DFT results

When InGaS2 (space group #23) is calculated with PET-OMAD-S (machine-learned potential), the heat of formation is -0.46 eV per atom. We ran DFT (LDA) on L12 MnNi3 (space group #221) (-1.5% biaxial strain parallel to (001)) and found that its net spin moment is 1.21 μB/atom. As measured, unstrained MnNi3 (Cu3Au type, Pm-3m) has a saturation moment per atom of 1.1 μB (0 K, ordered). When MgPbZn2Te4 (space group #115) is calculated with DFT-r2SCAN, the calculated Eg^dir is 1.756 eV. We ran PW91 on TlInSSe (space group P4/mmm) (+3.6% biaxial strain in the (100) plane, other dimensions held) and found that its density of states within about 0.2 eV of the Fermi energy is 0.593 states/eV per atom, its ⟨vF⟩ is 6.284 10⁵ m/s, its energy difference ΔE with respect to the unstrained lattice is 21.52 meV/atom and its average in-plane normal stress (+ tensile, − compressive) is 3.233 GPa. We ran rSCAN on Sb3AsS3 (space group #160) and found that its directionally averaged hole effective mass (harmonic mean) is 1.085 m0. We ran HSEsol on gallium monoarsenide and found that its calculated E_gap is 0.92 eV. Measurements on GaAs (F-43m) find a band gap of 1.42 eV (zincblende, 300 K, modulated photoreflectance). When scandium orthotantalate (space group #7) (under 6 GPa) is calculated with DFT-PBEsol, the CBM effective mass is 1.30 m0. We ran DFT-r2SCAN on Hf3Zr2C5 (space group #166) (shear strain of +3.6% between the [0001] and [1-100] directions) and found that its calculated E_gap is 0.00 eV. When Ba2ZrPbO6 (space group #123) is calculated with DFT-PBE (remark: doubtful: the gap is so narrow that the bands may be inverted), the CBM effective mass is 0.18 m0. When Mn9InGa2 (space group #189) (-1% biaxial strain parallel to (0001)) is calculated with DFT-PBEsol (remark: doubtful), the volume is 11.7 Å³/atom. We ran HSE03 on zinc-blende SiGe (space group #216) and found that its calculated E_gap is 0.97 eV. As measured, Si0.5Ge0.5 (alloy, amorphous) has an optical gap of 1.45 eV (film, hydrogenated a-Si,Ge:H, about 50 at.% Ge, glow discharge, Tauc plot). We ran DFT-PBE on TiNbRuCo (space group #99) and found that its volume is 14.6 Å³/atom. When Ir2AlSi2 (space group #164) is calculated with MACE-MPA-0 (machine-learned potential), the arithmetic mean of the Voigt and Reuss shear moduli is 72.60 GPa, the isotropic Young's modulus in the Voigt–Reuss–Hill (VRH) scheme is 195.0 GPa, the elastic stiffness c11 is 304.2 GPa, the elastic stiffness c12 is 144.0 GPa, the elastic stiffness c13 is 171.4 GPa and the elastic stiffness c33 is 283.2 GPa. When Mo2SSe3 (space group #156) (+1.2% axial strain in the [0001] direction) is calculated with PET-OMAD-S+D3(BJ) (machine-learned potential), the energy difference ΔE with respect to the unstrained lattice is 0.679 meV/atom and the σ (uniaxial, tension positive) is 0.987 GPa. We ran GLLB-SC on NaLiNb2O6 (space group R3) and found that its CBM effective mass is 1.38 m0. When W2Se3Te (space group P3m1) (-3% uniaxial strain along [11-20], other dimensions held) is calculated with rev-vdW-DF2, the ⟨dNN⟩ is 2.566 Å, the minimum first-shell distance around W is 2.533 Å and the d_max from W to its first coordination shell is 2.725 Å.